Simulation summary

[GGA-PBEsol] NiCu2Pt (space group F-43m): formation energy from the elements = 0.00 eV atom⁻¹
[DFT-LDA] MgGeN2 (space group P3m1), +1.5% biaxial strain in the (0001) plane (remark: doubtful: the gap is so narrow that the bands may be crossed or inverted): computed Eg^dir = 0.073 eV [experiment: MgGeN2 (Pna21): band gap 4.28 eV (film, optical transmittance)]
[PBE0@PBE] rock-salt BaSe (space group Fm-3m), -0.75% biaxial strain in the (001) plane: computed band-gap energy = 3.39 eV [experiment: unstrained BaSe (Fm-3m): band gap 3.6 eV]
[GW (G₀W₀@LDA)] Al3P2As (space group P3m1): computed band-gap energy = 1.85 eV
[MACE-MPA-0 (machine-learned potential)] NiAs-type nickel(II) sulfide: volume = 13.5 Å³/atom [experiment: volume 13.71 Å³/atom (300 K, diffraction)]
[PET-OMAD-S (machine-learned potential)] rock-salt CsH (space group Fm-3m) (remark: without LO-TO splitting): highest phonon wavenumber at q = 0 (without LO–TO splitting) = 388 1/cm
[GGA-PBEsol] Cu3Au-type NbIr3 (remark: without LO-TO splitting): highest phonon wavenumber at q = 0 (without LO–TO splitting) = 174 1/cm
[GGA-PBE] NaCl-type strontium sulfide, at 4 GPa (remark: without LO-TO splitting): highest phonon wavenumber at q = 0 (without LO–TO splitting) = 201 1/cm [experiment: SrS (NaCl type, Fm-3m) at ambient pressure: zone-centre TO phonon 194 cm⁻¹]
[GGA-PBEsol] AlBN2 (space group P3m1): elastic stiffness constant C13 = 112.5 GPa, elastic stiffness constant C33 = 640.2 GPa, elastic stiffness constant C44 = 120.3 GPa, Hill-averaged Poisson ratio = 0.261, Vickers hardness HV from an empirical formula = 21.71 GPa, longitudinal acoustic velocity (polycrystalline average) = 11.55 km/s
[PET-OMAD-S (machine-learned potential)] Nb2CAs MAX phase: elastic stiffness constant C44 = 162.4 GPa, Hill-averaged Poisson ratio = 0.260, longitudinal acoustic velocity (polycrystalline average) = 6.703 km/s, shear sound speed (polycrystalline) = 3.816 km/s, Debye temperature from elastic wave velocities = 523.2 K [experiment: Debye temperature 520 K (211 MAX phase, calorimetric)]
[PET-OMat-S (machine-learned potential)] ZrWC2 (space group P-6m2): incompressibility = 267 GPa
[DFT-LDA] fluorite-type strontium fluoride (remark: without LO-TO splitting): highest phonon wavenumber at q = 0 (without LO–TO splitting) = 301 1/cm [experiment: highest zone-centre phonon 383 cm⁻¹ (fluorite, 300 K)]
[GGA-PBEsol] AgScO2 (space group P6_3/mmc), on the lattice of AgGaO2: electron effective mass m* = 0.55 m_e
[PBE+D3] berndtite (tin disulfide) (space group P-3m1): electron effective mass m* = 0.43 m_e
[PET-OMAD-S (machine-learned potential)] TaMoN2 (space group P-6m2) (remark: without LO-TO splitting): highest phonon wavenumber at q = 0 (without LO–TO splitting) = 580 1/cm
[rev-vdW-DF2] D022-TiGa3, +1% biaxial strain in the (001) plane, other dimensions held: computed band-gap energy = 0.00 eV [experiment: unstrained TiGa3 (tetragonal, I4/mmm): band gap 0 eV (a metal, no gap)]
[r²SCAN] alpha-GeTe (space group R3m), -3% biaxial strain in the (0001) plane, other dimensions held (remark: without LO-TO splitting): highest phonon wavenumber at q = 0 (without LO–TO splitting) = 163 1/cm [experiment: unstrained GeTe (rhombohedral, R3m): highest zone-centre phonon 140 cm⁻¹ (A1 mode, Raman)]
[PBE+SOC] alpha-Sn (space group Fd-3m), -3% biaxial strain in the (001) plane: computed band-gap energy = 0.00 eV [experiment: unstrained Sn (α, Fd-3m): band gap 0.0 eV (300 K)]
[PET-OMAD-S (machine-learned potential)] ZrIn3N4 (space group Pm-3m): formation energy from the elements = -0.27 eV atom⁻¹
[GGA-PBEsol] cubic strontium chloride, -0.5% biaxial strain in the (110) plane: volumetric mass density = 3.201 g/cm3, average nearest-neighbor distance = 2.983 Å, shortest Cl–neighbor distance in the first coordination shell = 2.983 Å, maximum first-shell bond length around chlorine = 2.995 Å, out-of-plane strain normal to (110) = 0.506 % [experiment: unstrained SrCl2 (fluorite, Fm-3m): density 3.052 g/cm³ (300 K, X-ray density)]
[GGA-PBE] GaInBP3 (space group P3m1): computed Eg^dir = 0.235 eV
[GGA-PBEsol] hcp rhenium (space group P6_3/mmc), +1.2% biaxial strain in the (0001) plane: mean density of states in a window of roughly ±0.2 eV centred on EF = 0.849 states/eV per atom, average band velocity magnitude at EF = 4.747 10⁵ m/s, unscreened plasma energy averaged over polarisation directions = 7.484 eV, intraband plasma energy for polarisation parallel to the basal plane = 6.897 eV, c-axis Drude plasma frequency = 8.538 eV, directionally averaged resistivity–mean free path product = 5.780 10⁻¹⁶ Ω m²
[PET-OMat-S (machine-learned potential)] W3Ni (space group Pm-3m): incompressibility = 282 GPa
[GGA-PBEsol] CaZn2P2 (space group P-3m1) (remark: without LO-TO splitting): highest phonon wavenumber at q = 0 (without LO–TO splitting) = 299 1/cm
[GGA-PBEsol] LiBGeO4 (space group I-4) (remark: doubtful): hole eff. mass (directional harmonic avg.) = 3.934 m_e
[HSE] Al2BAs3 (space group I-4m2), -1.5% biaxial strain in the (110) plane, other dimensions held: computed Eg^dir = 1.559 eV
[PET-MAD-S 1.6 (machine-learned potential)] HfWSi (space group P3m1) (remark: without LO-TO splitting): highest phonon wavenumber at q = 0 (without LO–TO splitting) = 422 1/cm
[GGA-PBEsol] WTaN2 (space group P3m1): ρ0λ within the basal plane = 8.706 10⁻¹⁶ Ω m², out-of-plane (c-axis) ρλ product = 11.28 10⁻¹⁶ Ω m²
[r²SCAN] half-Heusler ScNiSb, at 5 GPa: hole eff. mass (directional harmonic avg.) = 0.332 m_e
[GGA-PBEsol] InAlN2 (space group P3m1): modulus of rigidity (Hill average) = 75.99 GPa, Young's modulus E in the Hill approximation = 197.2 GPa, elastic stiffness constant C11 = 263.8 GPa, elastic stiffness constant C12 = 109.5 GPa, elastic stiffness constant C13 = 96.18 GPa
[PET-OMAD-S (machine-learned potential)] ScAl2N3 (space group P3m1): elastic stiffness constant C44 = 48.95 GPa, Hill-averaged Poisson ratio = 0.311, longitudinal acoustic velocity (polycrystalline average) = 9.013 km/s, shear sound speed (polycrystalline) = 4.723 km/s, Debye temperature from elastic wave velocities = 693.0 K
[WC] B1 barium telluride, +1% biaxial strain in the (110) plane: hole eff. mass (directional harmonic avg.) = 0.373 m_e